Computed values

crystal  symmetry  functional  birefringence  refractive index  experimental value
BaLaScZrO6  #7  r2SCAN, of the electrons alone, at long wavelengths  0.021  2.135  -
Y2Bi2O7  #4  r2SCAN, of the electrons alone, at long wavelengths  0.080  2.257  -
SrClF3  #187  PBE0, of the electrons alone, at long wavelengths  0.228  1.482  -
NaLiBeF4  #82  r2SCAN, of the electrons alone, at long wavelengths  0.002  1.341  -
Mg4Si3As6Te  #146  r2SCANh, of the electrons alone, at long wavelengths  0.007  2.817  -
orthorhombic perovskite bismuth indate  #33  r2SCANh, of the electrons alone, at long wavelengths  0.094  2.260  -
cubic CaHfF6  -  r2SCAN, of the electrons alone, at long wavelengths  0.000  1.370  -
ZnS  Pa-3  HSE06, of the electrons alone, at long wavelengths  0.000  2.479  ZnS (wurtzite, P63mc): size of the birefringence = 0.004 (single crystal, at 1400 nm); ZnS (β, F-43m): refractive index = 2.4
NaCaMgAlS4  #7  r2SCAN, of the electrons alone, at long wavelengths  0.026  1.925  -
NaSrCdAlS4  #7  r2SCAN, of the electrons alone, at long wavelengths  0.105  2.110  -
magnesium tungstate (MgWO4)  #5  r2SCANh, of the electrons alone, at long wavelengths  0.235  1.904  MgWO4 (P2/c): refractive index = 1.988 (at 633 nm, least principal value, prism coupler)
LiGaTi2O6  #146  r2SCAN, of the electrons alone, at long wavelengths  0.111  2.266  -